First-principles data

| formula | symmetry | system | theory | remark | result | experiment |
|---|---|---|---|---|---|---|
| Cs2TiP2 | Ibam | - | r²SCAN | - | calculated largest energy gap near the Fermi level 0.645 eV; calculated HOMO-LUMO energy gap ΔEHL 0.645 eV | - |
| monoclinic silver thallium telluride AgTl3Te2 | P21/c | neutral Tl-on-Ag antisite defect, supercell of 24 atoms | r²SCAN | - | calculated largest energy gap near the Fermi level 0.628 eV; calculated HOMO-LUMO energy gap ΔEHL 0.628 eV | - |
| Sn3PtS7Se | Cm | Sb substituting for S (site 4 of 5), 1 in 14 | HSE | - | calculated largest energy gap near the Fermi level 0.514 eV; calculated HOMO-LUMO energy gap ΔEHL 0.000 eV | - |
| Mg6La3Zn3AsP8 | P31m | close pair | HSE | - | calculated largest energy gap near the Fermi level 1.134 eV; calculated HOMO-LUMO energy gap ΔEHL 1.134 eV | - |
| monoclinic In2Ga2BAs5 | Cm | - | r2SCAN+D3(BJ)-ATM | - | calculated largest energy gap near the Fermi level 0.407 eV; calculated HOMO-LUMO energy gap ΔEHL 0.407 eV | - |
| Zn3SeTe2 | Pmm2 | Sb substituting for Te (site 2 of 3), 1 in 8 | r²SCAN | - | calculated largest energy gap near the Fermi level 0.891 eV; calculated HOMO-LUMO energy gap ΔEHL 0.000 eV | - |
| triclinic Ga7AlSiAs7 | P1 | distant pair | HSE | - | calculated largest energy gap near the Fermi level 1.472 eV; calculated HOMO-LUMO energy gap ΔEHL 0.000 eV | - |
| SbSeCl | - | free-standing 2D crystal | HISS+SOC | - | calculated largest energy gap near the Fermi level 2.041 eV; calculated HOMO-LUMO energy gap ΔEHL 2.041 eV | - |
| tetragonal GeS2 | P42/nmc | Ti replacing Ge, 1-in-8 replacement | rev-vdW-DF2 | - | calculated largest energy gap near the Fermi level 0.381 eV; calculated HOMO-LUMO energy gap ΔEHL 0.381 eV | undoped GeS2 (phase not stated): band gap = 3.4 eV |
| orthorhombic AgCu2PS4 | Pmn21 | - | HSE | doubtful: differences from other cells or methods may come from unequal k-meshes, smearings or other settings | calculated largest energy gap near the Fermi level 2.492 eV | - |
| tetragonal indium gallium nitride InGa3N4 | P-4m2 | - | GGA-PBEsol | - | calculated largest energy gap near the Fermi level 0.852 eV; calculated HOMO-LUMO energy gap ΔEHL 0.852 eV | InGa3N4 (alloy, P63mc): band gap = 2.55 eV (film, 105 nm, 295 K, optical transmission) |
| trigonal scandium gallium aluminum nitride Sc3GaAl2N6 | P-3m1 | - | r2SCAN+rVV10 | - | calculated largest energy gap near the Fermi level 1.365 eV; calculated HOMO-LUMO energy gap ΔEHL 1.365 eV | - |